Computed values

Ni₃Nb (Pm-3m), external pressure of 7.5 GPa / DFT-LDA / calculated band gap 0.00 eV
Pt2CuIn (P4/mmm) / MACE-MPA-0 (machine-learned potential) / formation energy -0.37 eV/atom
AlGa₂PAs₂ (I-4m2), uniaxially strained by +0.75% along [100] / GGA-PBEsol / volume 22.0 Å³/atom
BC8 C / r2SCAN meta-GGA (remark: without LO-TO splitting) / highest zone-center phonon frequency 1360 cm-1; vs measured: C (diamond, Fd-3m): highest zone-centre phonon = 1332 cm⁻¹ (single crystal, Raman)
VScC₂ (R-3m), (10-10) plane strained biaxially by -2.4% / RPBE / density of states within about 0.2 eV of the Fermi level 0.209 states/eV per atom / mean Fermi velocity 4.283 10⁵ m/s
Sn₂ZrS₂Se₄ (P3m1) / rev-vdW-DF2 / calculated band gap 0.22 eV
Co (Fm-3m), no spin / GGA-PBEsol / volume 9.8 Å³/atom; vs measured: Co (Fm-3m): volume = 11.17 Å³/atom (diffraction)
ordered Ge₁.₅Si₁.₅N₄ (Cc), external pressure of 5 GPa / MACE-MPA-0 (machine-learned potential) / volume 11.4 Å³/atom
LaCu2 (P6/mmm) / GGA-PBE / density of states within about 0.2 eV of the Fermi level 0.637 states/eV per atom / mean Fermi velocity 5.244 10⁵ m/s
ordered Sn₀.₂₅Ge₀.₇₅O₂ (Immm) / HSE06 hybrid DFT / calculated band gap 2.65 eV
zabuyelite (Li₂CO₃) / GGA-PBEsol (remark: without LO-TO splitting) / highest zone-center phonon frequency 1480 cm-1; vs measured: highest zone-centre phonon = 1468 cm⁻¹ (powder, ATR infrared spectroscopy)
ordered W₀.₅Mo₀.₅Te₂ (P-6m2), (0001) plane strained biaxially by -0.5% / rev-vdW-DF2 / volume 25.2 Å³/atom